Computed values

compound; space group; case; method; calculated band gap [eV]; experiment
Hg4Se3S; Amm2, no. 38; at 3 GPa; SCAN; 0.0; -
SrSnTe2; R-3m, no. 166; -; r²SCAN; 1.5; -
InGaZnO4; R3m; -; DD-RSH-CAM; 4.3; InGaZnO4 (R-3m): band gap 3.27 eV (powder, optical gap)
MoCoAl5; P4/mmm; -; PBEsol+DMFT; 0.0; -